As measured, ZnAl2Se4 (I-4) has a volume of 23.58 Å³/atom (diffraction). When zinc aluminum selenide (space group I-4, tetragonal) is calculated with PET-OMAD-S (machine-learned potential), the cell volume per atom is 23.5 Å3/atom.
When Na2LiInBr2Cl4 (space group P1, triclinic) is calculated with LDA (remark: doubtful), the orientationally averaged effective hole mass (harmonic average) is 2.318 m_e.
We ran PBEsol+SOC on CuC4N2H4Cl2 (space group C2/m, monoclinic) (at 1.5 GPa) and found that its net magnetization is 0.08 μ_B/atom.
When RuPd5 (space group P-62m, hexagonal) is calculated with SevenNet-l3i5 (machine-learned potential) (remark: without LO-TO splitting), the ω_max(Γ) is 201 1/cm.